Computed values

RuSi in P213, at the lattice parameters of CoSi by r²SCAN → calculated VBM–CBM gap 0.3 eV
NiCoFe4 in Pm, [100]–[010] shear strain: +4.5% by vdW-DF-C09 → calculated VBM–CBM gap 0.0 eV
Cd3ZnO4 in Pm-3m by revPBE → calculated VBM–CBM gap 0.0 eV; vs measured: Cd3ZnO4 (alloy, Fm-3m): optical gap 2.8 eV
SnZnPbSe4 in I-4, +2% [001] uniaxial strain by HSE06@PBE → calculated VBM–CBM gap 1.2 eV
InScN2 in R-3m, 4 GPa by GW (G0W0 from PBE) → calculated VBM–CBM gap 2.9 eV
zinc-blende GaN in F-43m by LAK → calculated VBM–CBM gap 2.4 eV; vs measured: band gap 3.23 eV (β, 300 K, direct)
H2HgGeO4 in Pmc21 by SCAN → calculated VBM–CBM gap 0.7 eV
AuSbZr2O6 in P4/mmm by HSE03 (remark: doubtful: the step to a band edge, which was taken from another method's bands, may not hold here) → calculated VBM–CBM gap 0.6 eV
HgCsSbSe3 in Cmc21, (100)-plane biaxial strain: +2% by PBE0@PBE → calculated VBM–CBM gap 2.2 eV; vs measured: unstrained HgCsSbSe3 (orthorhombic): band gap 1.65 eV
ZnAl2O4 spinel in Fd-3m, -2.4% biaxial strain in the (001) plane by HSE06@PBE → calculated VBM–CBM gap 5.9 eV
InGa2AlO6 in R3 by r²SCAN → calculated VBM–CBM gap 3.3 eV
ZnSO4 in F-43m, 1.5 GPa by PBEsol+D3 → calculated VBM–CBM gap 4.7 eV